First-principles data

rVV10 predicts that ZrTi₂S₂Se₄ [P3m1] has a cell volume per atom of 22.7 Å^3/atom.
DFT-r2SCAN predicts that La₂Ir₂Ni [Immm] (under biaxial strain of +4.5% in the (001) plane) has a lowest optical phonon frequency at Γ (imaginary shown as negative) of 54.86 cm⁻¹.
DFT-HSE06 predicts that SrBaTi2N4 [P4mm] has a calculated E_gap of 1.81 eV.
DFT (LDA) gives Ga3Al4P6Bi [R3m] a density of states within about 0.4 eV of the Fermi energy of 0.100 states/eV per atom.
DFT-r2SCAN predicts that SrCa2SiCl2 [Immm] has a cell volume per atom of 28.1 Å^3/atom.
rSCAN gives NaTaAs₂ [I4̄2d] a cell volume per atom of 29.4 Å^3/atom.
N12-SX gives Sn4AsSbBr2 [P2/m] a calculated E_gap of 0.00 eV.
DFT-r2SCAN gives RbH [R3m] (remark: without LO-TO splitting) a top zone-centre optical mode of 767 cm⁻¹.
DFT-PBEsol predicts that L10 PdCu [P4/mmm] has a Poisson's ratio from the Hill-averaged bulk and shear moduli of 0.371.
DFT-HSE06 predicts that Si4C3Ge [I-42m] (+1% uniaxial strain along [110]) has a length of lattice vector a of 4.680 Å, a length of lattice vector c of 9.164 Å, a theoretical density of 3.657 g cm⁻³, a mean nearest-neighbour distance of 1.965 Å, a minimum first-shell coordination distance d_min of Si of 1.909 Å and a longest Si–neighbour distance in the first coordination sphere of 1.972 Å.
evGW0@r2SCAN gives Ba₂AuAs [Fm3̄m] a calculated E_gap of 0.96 eV.
DFT-r2SCAN gives Heusler MnNi₂Al a magnetic moment per atom of 1.19 μB per atom.
DFT-r2SCAN predicts that epsilon-Ti₂N [P4₂/mnm] (remark: without LO-TO splitting) has a top zone-centre optical mode of 643 cm⁻¹.
DFT-r2SCAN predicts that chalcopyrite ZnGeAs2 [I-42d] has a lowest optical phonon frequency at Γ (imaginary shown as negative) of 74.78 cm⁻¹.
DFT-HSE06 gives Zr₄RuCu [Cmmm] (under biaxial strain of -1% in the (100) plane) (remark: without LO-TO splitting) a top zone-centre optical mode of 242 cm⁻¹.
SG4 predicts that Ir5Au [P4/mmm] has a lowest optical phonon frequency at Γ (imaginary shown as negative) of 69.29 cm⁻¹.
rev-vdW-DF2 gives BaAl₂Te₄ [I422] a ΔE_f of -0.96 eV per atom.
PET-MAD-S 1.6 (machine-learned potential) gives Cu₃Sn [Pm3̄m] a cell volume per atom of 14.2 Å^3/atom. When Cu3Sn (Cmcm) is measured, the volume is 14.28 Å³/atom (293 K, diffraction).
DFT-PBEsol predicts that Mg₄SnTe₅ [Immm] has a compression modulus of 49 GPa.
DFT-PBEsol predicts that Cu2HgSnTe4 [I-42m] (+0.75% shear strain between [110] and [001]) has a strain energy per atom of 0.143 meV/atom and a shearing stress of 0.207 GPa.
DFT-PBEsol gives Ba₂Ca₂As₂O [I4/mmm] (remark: doubtful) a c-axis phonon thermal conductivity κ_ph at T = 300 K of 1.665 W/mK.
DFT-r2SCAN predicts that ScTiB₄ [P6/mmm] has a theoretical density of 4.075 g cm⁻³, a mean nearest-neighbour distance of 2.001 Å, a length of lattice vector a of 3.073 Å, a length of lattice vector c of 6.780 Å and an average distance from the Ti site to its 12 nearest neighbors of 2.389 Å.
SG4 predicts that CuSnBi [F4̄3m] (pressurized to 3 GPa) (remark: without LO-TO splitting) has a top zone-centre optical mode of 131 cm⁻¹.
DFT-r2SCAN predicts that Al₇P₂AsSb₄ [R3m] has a cell volume per atom of 25.8 Å^3/atom.
DFT-r2SCAN gives CsMg₄PAs₂ [P4/mmm] (remark: without LO-TO splitting) a top zone-centre optical mode of 326 cm⁻¹.
HSE06+D3 gives bismuthinite (Bi₂S₃) a lowest optical phonon frequency at Γ (imaginary shown as negative) of 17.15 cm⁻¹.
DFT (LDA) gives Cu₂CdSiSe₂Te₂ [C2] a cell volume per atom of 24.2 Å^3/atom.
MACE-MPA-0 (machine-learned potential) predicts that ordered Ge₀.₈₇₅Si₀.₁₂₅ [Cm] ([100], [010] shear strain component = +4.5%) has a strain energy per atom of 5.009 meV/atom and a shearing stress of 1.538 GPa.
DFT-PBEsol predicts that NiRu₂ [P3̄m1] has a ΔE_f of 0.15 eV per atom.
DFT-r2SCAN gives GdCo₃Pt₂ [P6/mmm] a density of states within about 0.4 eV of the Fermi energy of 0.787 states/eV per atom, a spin polarization near E_F of -58.94 %, a largest normal-mode wavenumber at the simulation cell's Brillouin-zone center of 248.8 cm⁻¹ and a largest on-site spin moment of 6.923 μB.
DSH predicts that ordered Cs₀.₂₅Rb₀.₇₅Br₂ [Cm] has a calculated E_gap of 3.56 eV.
r2SCAN+rVV10 predicts that Mg₂GeS₄ [I4̄2m] has a ΔE_f of -1.17 eV per atom.